First-principles data

Compound & Symmetry & System & Theory & Remark & Result & expt. \\
\hline
CsH5P2O8 & P-1 & neutral O vacancy (site 7 of 8), 32-atom cell & GW (G₀W₀@PBE) & - & theoretical max. energy gap near EF 8.670 eV; theoretical E_gap (HOMO-LUMO) 8.670 eV & - \\
NaLa2IrO6 & P21/c & neutral O vacancy (site 3 of 3), 40-atom cell & DFT-r2SCAN & - & theoretical max. energy gap near EF 1.881 eV; theoretical E_gap (HOMO-LUMO) 0.039 eV & - \\
Cl₃K & P1̄ & S-for-Cl substitution (S_Cl) (4-fold site), 1 in every 24 substituted & DD-r2SCANH & - & theoretical max. energy gap near EF 3.969 eV; theoretical E_gap (HOMO-LUMO) 3.969 eV; net magnetic moment of the simulation cell (spin only) 1 μ_B; largest atomic spin magnetic moment 0.489 μ_B & - \\
Cr₂O₄Ti & C2/c & neutral antisite Ti on the Cr sublattice (Ti_Cr), supercell size: 28 atoms & HISS & - & theoretical max. energy gap near EF 2.373 eV; theoretical E_gap (HOMO-LUMO) 2.373 eV; net magnetic moment of the simulation cell (spin only) 2 μ_B; largest atomic spin magnetic moment 3.216 μ_B & - \\
O₈V₂Zn₃ & Cmce & - & LDA+U & - & theoretical max. energy gap near EF 2.910 eV; theoretical E_gap (HOMO-LUMO) 2.910 eV & band gap 2.96 eV (powder, UV-vis absorption edge with integrating sphere) \\
MgO2 & Pa-3 & Co substituting for Mg, 1 in 16 & HSEsol & - & theoretical max. energy gap near EF 4.723 eV; theoretical E_gap (HOMO-LUMO) 4.723 eV; net magnetic moment of the simulation cell (spin only) 3 μ_B; largest atomic spin magnetic moment 2.663 μ_B & MgO2 (Pa-3): optical gap 4.41 eV (nanostructure, UV-Vis absorption) \\
Hg₂S₆SeZn₅ & P1 & neutral Hg vacancy (V_Hg) (next to 4 S), supercell size: 28 atoms & DFT-HSE06 & doubtful: the run may have ended in a false, metastable or unconverged electronic or spin state & theoretical max. energy gap near EF 2.038 eV; theoretical E_gap (HOMO-LUMO) 0.000 eV & - \\
YAlO3 & Pnma & In substituting for Al, 12.5% In & HSE12 & - & theoretical max. energy gap near EF 7.818 eV; theoretical E_gap (HOMO-LUMO) 7.818 eV & - \\
orthorhombic GeMgN₂ & Pna2₁ & Cd-for-Ge substitution (Cd_Ge), 1 in every 8 substituted & DD-r2SCANH & - & theoretical max. energy gap near EF 2.272 eV; theoretical E_gap (HOMO-LUMO) 1.338 eV; net magnetic moment of the simulation cell (spin only) 2 μ_B; largest atomic spin magnetic moment 0.458 μ_B & GeMgN2 (Pna21): band gap 4.28 eV (film, optical transmittance) \\
ordered ZnS₀.₂₅Se₀.₇₅ & P3m1 & neutral Se vacancy (V_Se) (site 2 of 3), supercell size: 32 atoms & r2SCAN+D3(BJ) & - & theoretical max. energy gap near EF 1.642 eV; theoretical E_gap (HOMO-LUMO) 1.642 eV & - \\
CaSnO3 & R-3 & Sc substituting for Sn, 1 in 8 & DFT-HSE06 & - & theoretical max. energy gap near EF 4.297 eV; theoretical E_gap (HOMO-LUMO) 0.429 eV; net magnetic moment of the simulation cell (spin only) 1 μ_B; largest atomic spin magnetic moment 0.210 μ_B & undoped CaSnO3 (R-3): band gap 4.4 eV (powder, optical absorption) \\
Ag₂BaF₈ & I422 & Cu-for-Ag substitution (Cu_Ag), 1 in every 6 substituted & TASK & - & theoretical max. energy gap near EF 1.930 eV; theoretical E_gap (HOMO-LUMO) 1.930 eV & - \\